Computed values

FeTi (space group Pm-3m, No. 221) by DFT (r2SCAN) → bulk modulus B 205 GPa
In2GaSb3 (space group Pm) by DFT-PBE → bulk modulus B 39 GPa
Sn4SiGe5 (space group R3m, No. 160) by PET-MAD-S 1.6 (machine-learned potential) → bulk modulus B 52 GPa
BaSr2Pt3Sb3 (space group R32, No. 155) by DFT-PBEsol → bulk modulus B 67 GPa
PtNi2Cu2Al5 (space group P3m1, No. 156) by DFT (LDA) → bulk modulus B 145 GPa
Hf3Zr2TiC3N3 (space group P31m) by PET-OMAD-S (machine-learned potential) → bulk modulus B 222 GPa
PtPdSi2 (space group Pmn21) by PET-OMAD-S (machine-learned potential) → bulk modulus B 173 GPa
face-centered cubic Pd by PET-OMat-S (machine-learned potential) → bulk modulus B 159 GPa; vs experiment: bulk modulus = 184 GPa (fcc)
MgTiO3 (space group C2/m) by MACE-MPA-0 (machine-learned potential) → bulk modulus B 107 GPa; vs experiment: MgTiO3 (R-3): bulk modulus = 161 GPa (single crystal, high-pressure single-crystal X-ray diffraction)
In5As2Sb3 (space group R3m, No. 160) by PET-OMat-S (machine-learned potential) → bulk modulus B 40 GPa
CuAg3Br4 (space group P-43m, No. 215) by DFT-PBEsol → bulk modulus B 40 GPa
ZrMoS4 (space group P-6m2, No. 187) by PBE+D3(BJ) → bulk modulus B 52 GPa
IrCoSi2 (space group P2_1, No. 4) by DFT-PBE → bulk modulus B 237 GPa
Al5P4As (space group R3m, No. 160) by SevenNet-l3i5 (machine-learned potential) → bulk modulus B 83 GPa
ZrSiC2 (space group P63mc) by PET-OMAD-S (machine-learned potential) → bulk modulus B 160 GPa
MgCd2ZnTe3S (space group P1, No. 1) by PET-OMat-S (machine-learned potential) → bulk modulus B 40 GPa
InGa4P5 (space group Cm, No. 8) by PET-MAD-S 1.6 (machine-learned potential) → bulk modulus B 75 GPa
TaNbN2 (space group P-6m2, No. 187) by DFT-PBEsol → bulk modulus B 353 GPa
Ga4SbAs3 (space group P-43m, No. 215) by DFT-PBEsol → bulk modulus B 64 GPa
MgZnCl4 (space group C2/m) by PBE+D3(BJ) → bulk modulus B 24 GPa
InGa2P2As (space group Imm2) by DFT-PBE → bulk modulus B 65 GPa
Hf3Co2RuB3 (space group Amm2, No. 38) by SevenNet-0 (machine-learned potential) → bulk modulus B 211 GPa
zincblende HgTe by PET-OMat-S (machine-learned potential) → bulk modulus B 36 GPa; vs experiment: bulk modulus = 43 GPa (zincblende)
Cd8S4Te3Se (space group P3m1, No. 156) by PET-OMAD-S (machine-learned potential) → bulk modulus B 49 GPa
LaYTa2O8 (space group P2, No. 3) by DFT-PBE → bulk modulus B 127 GPa
ScCu2InO4 (space group C2/m, No. 12) by DFT-PBEsol → bulk modulus B 139 GPa
CrTaO4 (space group Cmmm, No. 65) by PET-OMat-S (machine-learned potential) → bulk modulus B 204 GPa; vs experiment: CrTaO4 (alloy, P42/mnm): bulk modulus = 181 GPa
RuNiGeSi (space group P2_1, No. 4) by SevenNet-l3i5 (machine-learned potential) → bulk modulus B 174 GPa
Cs2H6SnO6 (space group R-3) by DFT-PBE → bulk modulus B 20 GPa
Pt2Ni2Si3Ge (space group I4mm, No. 107) by PET-OMat-S (machine-learned potential) → bulk modulus B 158 GPa
Cd6SeSTe4 (space group Cm) by PET-OMat-S (machine-learned potential) → bulk modulus B 38 GPa
Zn6Te4SSe (space group P-4m2) by Stillinger-Weber (force field) → bulk modulus B 71 GPa